- spinel CdGa2O4 (Fd-3m): vdW-DF-C09 volume 11.6 Å³/atom
- MoAg3 (Pmmm): r2SCAN meta-GGA volume 16.8 Å³/atom
- Y3ScC2 (R-3m): MS-B86bl volume 22.1 Å³/atom
- AgAuAl2O4 (P-6m2), +3% uniaxial strain along [0001]: PBEsol+D3 volume 11.2 Å³/atom
- Sb5AlN3P3 (P3m1): PET-OMat-S (machine-learned potential) volume 25.4 Å³/atom
- In4PNSb2 (Amm2): HISS volume 26.4 Å³/atom
- Sn5SSeTe3 (Cm): PBE0 volume 30.6 Å³/atom
- SrEuCu2As2 (P-3m1): r2SCAN meta-GGA volume 21.7 Å³/atom
- V3In (Pm-3n), at a pressure of 6 GPa: HSEsol+SOC volume 14.0 Å³/atom
- r-BS: PET-MAD-S 1.6+D3(BJ) (machine-learned potential) volume 13.5 Å³/atom
- CsIO3 (Pmn21): PBEsol+D3(BJ) volume 18.4 Å³/atom; vs experimental value: CsIO3 (R3m): volume 20.37 Å³/atom (296 K, diffraction)
- NiZrF6 (R-3): r2SCAN meta-GGA volume 15.9 Å³/atom
- HfSeS (P3m1), superlattice with a 1 + 1 repeat: r2SCAN+D3(BJ) volume 23.6 Å³/atom
- Ag2AuSn2 (P3m1): HSE06 hybrid DFT volume 22.2 Å³/atom
- MnP-type WP: HSE06 hybrid DFT volume 14.3 Å³/atom; vs experimental value: volume 14.39 Å³/atom (diffraction)
- Zn5SSe4 (I-4m2): SOGGA volume 21.5 Å³/atom